Calculated properties

Calculations on B3 magnesium selenide with PBEsol yield a static dielectric constant of 7.

With PBEsol, we obtain for ordered Ga0.2Al0.8P0.4As0.6 in I-4m2, #119 (uniaxial strain ε = +0.75% along [110]) a static dielectric constant of 12.

With PBEsol, we obtain for Sr2ZnO3 in Pnma, #62 (-1% isotropic strain within the (100) plane) a static dielectric constant of 14.

Calculations on cesium hydride in P6_3/mmc, #194 with r2SCAN yield a static dielectric constant of 7.

With PBEsol, we obtain for Li6Cl2I3Br in P1, #1 a static dielectric constant of 5.

With PBEsol, we obtain for magnesium hexafluorostannate in Fm-3m, #225 a static dielectric constant of 5.

With PBEsol, we obtain for Zn2CdC3N6 in C2/m, #12 a static dielectric constant of 16.

Calculations on ordered AlP0.6As0.4 in I-4m2, #119 with PBEsol yield a static dielectric constant of 11.

With PBEsol, we obtain for lanthanum vanadate in I4_1/a, #88 (at 1.5 GPa) a static dielectric constant of 18.

Calculations on CAS2 in P-3, #147 with r2SCAN yield a static dielectric constant of 6. As measured, CaAl2Si2O8 (anorthite, P-1) has a static permittivity of 6.9.

With PBEsol, we obtain for MgV2S6 in C2/m, #12 (-3% isotropic strain within the (001) plane) (remark: doubtful) a static dielectric constant of 18.

With r2SCAN, we obtain for tetragonal perovskite strontium hafnate (+1.5% biaxial strain in (110), no Poisson relaxation) a static dielectric constant of 42. Experimentally, unstrained SrHfO3 (orthorhombic perovskite, Pnma) has a static permittivity of 26.2 (300 K, parallel-plate capacitance).

With PBEsol, we obtain for Rb3Sc3Te4Se2 in C2/m, #12 a static dielectric constant of 16.

With PBEsol, we obtain for CuPN2 in I-42d (-2.4% uniaxial strain along [001]) a static dielectric constant of 11.

Calculations on NaSbTe2 in R3m, #160 with PBEsol (remark: doubtful) yield a static dielectric constant of 43.

Calculations on Li2AgBiCl6 in R3, #146 with PBEsol yield a static dielectric constant of 13.

With r2SCAN, we obtain for 4H-silicon carbide in P6_3mc, #186 a static dielectric constant of 10. Measurements on it find a static permittivity of 10 (4H, 300 K).

Calculations on SrBi2HfO6 in R3 (at 4 GPa) with PBEsol yield a static dielectric constant of 32.

Calculations on Ba3In2O6 in I4/mmm, #139 (uniaxial strain ε = +1% along [110]) with PBEsol yield a static dielectric constant of 30.

With r2SCAN, we obtain for AlGa3Se6 in Cm a static dielectric constant of 8.

With r²SCAN+D3(BJ), we obtain for Mg6TiO8 in Fm-3m, #225 a static dielectric constant of 11.

Calculations on Zn2Mg2SeTe3 in R3m (on the lattice of Cd2Mg2SeTe3) with r2SCAN yield a static dielectric constant of 10.

With PBEsol, we obtain for GaGeO3 in P-31m a static dielectric constant of 10.

Calculations on InGa5P6 in P3m1, #156 with PBEsol (remark: doubtful) yield a static dielectric constant of 13.

With PBEsol, we obtain for KTaN2 in I-42d a static dielectric constant of 12.

Calculations on SrSnO3 in Pm-3m (at 10 GPa) with r2SCAN yield a static dielectric constant of 26. In experiments on SrSnO3 (perovskite, Pnma) at ambient pressure, the static permittivity is 18 (ceramic, 293 K, at 1 MHz).

Calculations on Zn6GeO8 in Fm-3m, #225 with r²SCAN+D3(BJ)-ATM yield a static dielectric constant of 16.

With r2SCAN, we obtain for CsKAuP in Ama2 a static dielectric constant of 15.

With r2SCAN, we obtain for Na2InI3 in Immm, #71 a static dielectric constant of 13.

Calculations on KCuCl2 in R-3m (+1% biaxial strain in the (0001) plane) with r2SCAN yield a static dielectric constant of 3.

Calculations on YC3O6H3 in R3m, #160 with r2SCAN yield a static dielectric constant of 7.

With r²SCAN+D3(BJ), we obtain for Ba2SeH2 in I4/mmm, #139 a static dielectric constant of 12.